First-principles data

TiSiCSn (Pmm2) by PBEsol => net magnetic moment 0.28 μB/atom
Co<sub>3</sub>Ni<sub>3</sub>Pt<sub>2</sub> (P-4m2) by LDA (VWN) => net magnetic moment 0.92 μB/atom
BiFeTe3 (Pm-3m) by LDA (remark: doubtful) => net magnetic moment 0.34 μB/atom
ZnCr2Se4 (Fd-3m), -2.4% uniaxial strain along [111], other dimensions held by PBE => net magnetic moment 0.85 μB/atom; vs experimental value: unstrained ZnCr2Se4 (spinel, Fd-3m): saturation moment per atom 0.8571 μB (2 K, magnetisation)
LuFe10Si2 (Immm) by PBE => net magnetic moment 1.55 μB/atom
isoferroplatinum (FePt<sub>3</sub>) by LDA (remark: not the ground state) => net magnetic moment 1.02 μB/atom; vs experimental value: FePt3 (disordered, Fm-3m): saturation moment per atom 1 μB (disordered by plastic deformation, 24.9 at.% Fe)
BaMn<sub>2</sub>P<sub>2</sub> (I4/mmm) by PBE => net magnetic moment 0.55 μB/atom
Ti2NbVS8 (Pmmm), +4.5% shear strain between [010] and [100] by PBE => net magnetic moment 0.09 μB/atom
FeNiSmSn<sub>2</sub> (I-4m2) by r²SCAN => net magnetic moment 1.66 μB/atom
Ba<sub>2</sub>NbO<sub>6</sub>Ru (P4/mmm), at 7.5 GPa by PBEsol => net magnetic moment 0.10 μB/atom
Bi<sub>2</sub>LiMn (P4/nmm) by PBE (remark: not the ground state) => net magnetic moment 0.87 μB/atom
CoCuLa<sub>2</sub>Sb<sub>4</sub> (P-4m2) by revPBE => net magnetic moment 0.20 μB/atom
CoFeMnNi<sub>5</sub> (Pmm2), +0.5% isotropic strain within the (001) plane by PBEsol => net magnetic moment 1.30 μB/atom
CoFe (Cm), ε = +2.4% along [100], all other strain components zero by PBEsol => net magnetic moment 2.17 μB/atom; vs experimental value: unstrained CoFe (ordered CsCl type, Pm-3m): saturation moment per atom 2.5 μB (298 K, atomically ordered, approximate value)
CoCu<sub>2</sub>Ni (P3m1) by LDA => net magnetic moment 0.42 μB/atom
Ba3Ir2CrO9 (P63/mmc) by PBE+U => net magnetic moment 0.00 μB/atom
CaMgCrO4 (Fmm2) by PBE (remark: not the ground state) => net magnetic moment 0.00 μB/atom
Ba<sub>2</sub>F<sub>10</sub>MnZn<sub>2</sub> (C2/m) by PBE+U => net magnetic moment 0.00 μB/atom
CuF<sub>8</sub>FeNa<sub>4</sub> (I4/mcm) by r²SCAN => net magnetic moment 0.36 μB/atom
cubic perovskite CaO<sub>3</sub>V by WC (remark: doubtful) => net magnetic moment 0.00 μB/atom
Co<sub>2</sub>Fe<sub>3</sub>Ni (P-3m1), +2.25% isotropic strain within the (0001) plane by PBE => net magnetic moment 2.06 μB/atom
CaCl2-type vanadium dioxide by PBE+D2 => net magnetic moment 0.33 μB/atom
Co<sub>2</sub>Fe<sub>3</sub>Mn (P4/mmm), -3% biaxial (001) strain at constant perpendicular cell length by PBE => net magnetic moment 1.95 μB/atom
AgAs<sub>4</sub>LiNd<sub>2</sub> (P-4m2) by PBE => net magnetic moment 0.75 μB/atom
B<sub>2</sub>CoFe<sub>2</sub>Ni (Fmm2), +2.25% isotropic strain within the (001) plane by revPBE => net magnetic moment 0.82 μB/atom
MnSe<sub>3</sub>Sn (R3) by PBEsol => net magnetic moment 0.69 μB/atom
INNaTi (R3m) by revPBE => net magnetic moment 0.25 μB/atom
Al<sub>8</sub>Fe<sub>7</sub>Ga<sub>8</sub>Ti<sub>6</sub> (Fm-3m) by PBE => net magnetic moment 0.13 μB/atom
CuNi (P4/nmm) by PBE => net magnetic moment 0.18 μB/atom
VHfCN (P4/mmm) by RPBE (remark: doubtful) => net magnetic moment 0.07 μB/atom
Al<sub>3</sub>O<sub>6</sub>V (R3), +2% isotropic strain within the (0001) plane by LDA => net magnetic moment 0.20 μB/atom
Cr<sub>2</sub>InMo<sub>4</sub>O<sub>17</sub> (P-3m1) by r²SCAN => net magnetic moment 0.12 μB/atom